Simulation summary

compound	symmetry	case	functional	remark	result	lab value
Li2MgSnSe4	I-4m2	-	r²SCAN+rVV10	-	density 4.70 g/cm³; energy above competing phases 68 meV/atom; cohesive energy 3.43 eV/atom; states at Fermi level 0.10 per eV per atom	Li2MgSnSe4 (orthorhombic): density 3.867 g/cm³ (calculated from X-ray cell)
NH4Na2Tl3Be2InAlF14	P1, No. 1	-	r²SCAN	-	density 5.07 g/cm³; energy above competing phases 17 meV/atom; cohesive energy 4.24 eV/atom	-
AlFe5Si4	P4/mmm, No. 123	-	G₀W₀@r²SCAN	-	lifetime of electrons at 2 eV by G0W0 8.5 fs; inelastic mean free path of electrons at 2 eV by G0W0 4.2 nm; inelastic mean free path of electrons at 5 eV by G0W0 1.8 nm; lifetime of holes at 2 eV by G0W0 5.9 fs; inelastic mean free path of holes at 2 eV by G0W0 0.9 nm	-
In2AsP	P-4m2, No. 115	-	Boltzmann equation in r²SCAN+rVV10	-	share of the lattice thermal conductivity that is tunnelling between modes at 300 K by the Boltzmann equation in r2SCAN 0.09 %; ratio of the best direction's lattice thermal conductivity to the worst's at 300 K by the Boltzmann equation in r2SCAN 1.07; lattice thermal conductivity in its worst direction at 300 K by the Boltzmann equation in r2SCAN 36.00 W/(m K); mean width of the phonons, as a share of their frequency, at 300 K by the Boltzmann equation in r2SCAN 0.82 %; mean lattice thermal conductivity at 300 K by the Boltzmann equation in r2SCAN 37.78 W/(m K)	-
(120) TiHfO4 surface	Pca21, No. 29	-	r²SCAN	-	surface energy 1.32 J/m2	-
Zn3GdP3	P63/mmc, No. 194	-	r²SCAN	-	energy of formation -0.73 eV/atom	-
Mo2BaO6	Fm-3m, No. 225	-	r²SCAN+rVV10	-	density 5.91 g/cm³; energy above competing phases 88 meV/atom; cohesive energy 5.97 eV/atom; states at Fermi level 0.24 per eV per atom	-
Mo2B	Cmcm	-	r²SCAN	-	net moment 0.00 μB/atom	-
U2Mo	P6/mmm	(11-22) surface	LDA	-	work function 3.89 eV	-
Hf12Ti8Be2Ga5Sb9	P-62m	(10-10) surface	PBEsol	-	work function 4.35 eV	-
La16As2O16Te3Se2	Immm	-	Meep, on r²SCAN+rVV10 with the gap of HSE06	-	wire-grid extinction ratio at 193 nm 53.3 dB; wire-grid transmittance at 193 nm 28 %	-
(112) NiCoSi4 surface	P4/mmm, No. 123	no spin	PBEsol	-	surface energy 1.80 J/m2	-
V3B8	Fmmm	(021) surface	r²SCAN	-	work function 4.74 eV	-
Al2BeGeAs4	I-42m, No. 121	-	r²SCAN	-	volume 21.4 Å³/atom	-
Pt3MgO6	Cmmm, No. 65	-	HSE06	-	net moment 0.00 μB/atom	-
LaSn3SiP3S12	P1	-	r²SCAN	-	net moment 0.00 μB/atom	-
K3CsO	Pnma, No. 62	-	r²SCAN	-	energy of formation -0.67 eV/atom	-
Be3MgNOF9	P3c1, No. 158	-	BSE on r²SCAN	-	linear dichroism of the N K edge 25.69 Mb; depth of the N K edge's first peak under the conduction band by the Bethe-Salpeter equation 8.9 eV	-
fluorite CeO2	-	temperature: 300	Boltzmann equation in r²SCAN	-	mean lattice thermal conductivity at 300 K by the Boltzmann equation in r2SCAN 13.95 W/(m K); lattice thermal conductivity in r2SCAN at 300 K in the worst direction 14.0 W/(m K); ratio of the best direction's lattice thermal conductivity to the worst's at 300 K by the Boltzmann equation in r2SCAN 1.00; mean width of the phonons, as a share of their frequency, at 300 K by the Boltzmann equation in r2SCAN 2.23 %; share of the lattice thermal conductivity that is tunnelling between modes at 300 K by the Boltzmann equation in r2SCAN 3.70 %	thermal conductivity 11.5 W/(m K) (ceramic, 310.9 K, bulk density 6.20 g/cm3)
KCsAs	P63/mmc, No. 194	-	DD-RSH-CAM with spin-orbit coupling	-	calculated excess of the least direct gap over the band gap by DD-RSH-CAM 0.00 eV	-
Sc2LuLaO6	Pmc21, No. 26	-	r²SCAN	-	net moment 0.00 μB/atom	-
BeCd2ZnAs8	P1	(111) surface	r²SCAN+rVV10	may be polar	surface energy 0.70 J/m2	-
ZnAl2	Cmcm	-	r²SCAN	-	mean ε2 of the transitions between bands from 800 to 2500 nm 123.9; mean absorption of a small sphere in water from 700 to 1350 nm 0.6 μm² per μm³; mean absorption of a small sphere in water from 400 to 700 nm 2.1 μm² per μm³	-
Sn3AsTe2	P-3m1	start: r²SCAN	G₀W₀@r²SCAN	-	lifetime of electrons at 2 eV by G0W0 15.6 fs; inelastic mean free path of electrons at 2 eV by G0W0 17.7 nm; lifetime of holes at 2 eV by G0W0 7.3 fs; inelastic mean free path of holes at 2 eV by G0W0 5.8 nm; inelastic mean free path of electrons at 5 eV by G0W0 2.7 nm	-
Nb2Zr2Ba3KO12	P-4m2, No. 115	-	r²SCAN	-	density 5.96 g/cm³; energy above competing phases 9 meV/atom; cohesive energy 6.54 eV/atom; states at Fermi level 0.20 per eV per atom	-
NbFeSb	F-43m	-	r²SCAN	-	shear modulus 89 GPa; Young's modulus 229 GPa	-
ZnMgO2	P4/nmm, No. 129	-	HSE06	-	calculated band gap 3.88 eV	ZnMgO2 (alloy, P63mc): band gap 4.5 eV (film)
Cu3Nb	P4/nmm, No. 129	-	r²SCAN	-	bulk modulus 163 GPa	-
CaSeO3	Pnma, No. 62	-	HSE06	-	calculated least direct gap 5.82 eV; calculated band gap with spin-orbit coupling 5.59 eV	-
Y3P2Te	P-3m1, No. 164	spin-orbit: if heavy	the bands' velocities (r²SCAN, with PBEsol's spin-orbit correction)	-	plasma energy in r2SCAN 3.39 eV	-
GeSiSe4	I-4, No. 82	temperature: 300	Boltzmann equation in r²SCAN+rVV10	-	mean lattice thermal conductivity at 300 K by the Boltzmann equation in r2SCAN 4.54 W/(m K); lattice thermal conductivity in r2SCAN with dispersion forces at 300 K in the worst direction 3.90 W/(m K); ratio of the best direction's lattice thermal conductivity to the worst's at 300 K by the Boltzmann equation in r2SCAN 1.50; mean width of the phonons, as a share of their frequency, at 300 K by the Boltzmann equation in r2SCAN 0.86 %; share of the lattice thermal conductivity that is tunnelling between modes at 300 K by the Boltzmann equation in r2SCAN 1.13 %	-
tetragonal ReSi2	-	-	r²SCAN, from the Fermi surface	-	mean plasma frequency 6.44 eV	-